formula; symmetry; system; functional; mean atomic volume [Å³/atom]; measured
layered Li2MnO3; C2/m; -; PET-OMat-S (machine-learned potential); 8.6; volume 8.32 Å³/atom (diffraction)
CrNbN₂; P-6m2, No. 187; -; MACE-MPA-0 (machine-learned potential); 9.8; -
Sc₂YGaAs₄; Pmmm, No. 47; at p = 5 GPa; r2SCAN meta-GGA; 20.3; -
Sr3NP; Pm-3m; -; DFT (PBEsol); 25.2; -
BaSr2O3; P-3m1; P3m1 order with 33% unlike pairs; rigid-ion Morse (force field); 18.2; -
Al; -; -; r²SCAN+SOC; 15.9; volume 16.41 Å³/atom (diffraction)
Fe₂PtNi; Pmmm, No. 47; -; MACE-MPA-0 (machine-learned potential); 12.9; -
MoSSe; P6₃mc, No. 186; -; PET-OMat-S+D3(BJ) (machine-learned potential); 18.5; -
HfSeS; P-3m1, No. 164; under biaxial strain of -1.5% in the (0001) plane; PET-OMat-S+D3(BJ) (machine-learned potential); 22.3; -
K₃Ta₂NbO₉; P4/mmm, No. 123; -; MACE-MPA-0 (machine-learned potential); 13.2; -
BiSbTe3; Cc; at 1.5 GPa; DFT (PBE); 33.2; -
Si; Ia-3; +1% biaxial strain in the (001) plane; SCC-DFTB (tight binding); 18.8; unstrained Si (Ia-3): volume 18.26 Å³/atom (diffraction)
YNi4B; P6/mmm; +3% uniaxial strain along [11-20]; DFT (PBEsol); 12.1; -
Ru₄Mo₃; R-3m, No. 166; -; DFT (PBEsol); 14.2; -
R-Nb₂O₅; C2/m, No. 12; uniaxially strained by +1% along [010]; DFT (PBE); 14.5; unstrained Nb2O5 (C2/m): volume 14.64 Å³/atom (diffraction)
α-cristobalite SiO₂; P4₃2₁2, No. 96; at p = 7.5 GPa; Tersoff (force field); 12.8; SiO2 (P41212) at ambient pressure: volume 14.27 Å³/atom (diffraction)
ordered GaSb₀.₂As₀.₈; R3m, No. 160; -; DFT (PBE); 25.0; -
B2 W₀.₅Mo₀.₅; -; -; DFT (PBEsol); 15.5; -
Mg₂ScPO₂; I4/mmm, No. 139; at p = 4 GPa; DFT (PBEsol); 13.0; -
WTa3Se5Te3; P3m1; -; rVV10; 24.4; -
wurtzite Si₀.₅Ge₀.₅; -; -; GFN1-xTB (tight binding); 23.2; -
α-GeTe; R3m; at 6 GPa; RPBE; 25.4; GeTe (Fm-3m) at ambient pressure: volume 27.27 Å³/atom (diffraction)
Hf₂TiVN₄; P2/m, No. 10; under biaxial strain of -2.4% in the (001) plane; DFT (PBE); 10.3; -
NaCl-type MgSe; -; -; PW91; 21.2; -
ordered Sn₀.₅Si₀.₅O₂; Pmn2₁, No. 31; -; SCAN; 9.8; -
TiCu; P4/nmm, No. 129; under biaxial strain of -3% in the (001) plane; DFT-LDA; 13.1; unstrained TiCu (P4/nmm): volume 14.22 Å³/atom (diffraction)
Na₂ZnS₂; P2₁/c, No. 14; -; SevenNet-l3i5 (machine-learned potential); 21.8; -
SrPdCdCu; F-43m, No. 216; -; SevenNet-0 (machine-learned potential); 21.4; -
HoOs₂Ge₂; I4/mmm, No. 139; -; MACE-MPA-0 (machine-learned potential); 18.0; -
stannite CuZn₂GaS₄; -; uniaxially strained by +1% along [001]; DFT (PBEsol); 18.8; unstrained CuZn2GaS4 (I-42m): volume 19.03 Å³/atom (299 K, diffraction)
InPS₂; P-6m2, No. 187; -; DFT (PBEsol); 19.6; -
PbTi₂SnO₆; P4/mmm, No. 123; -; MACE-MPA-0 (machine-learned potential); 12.4; -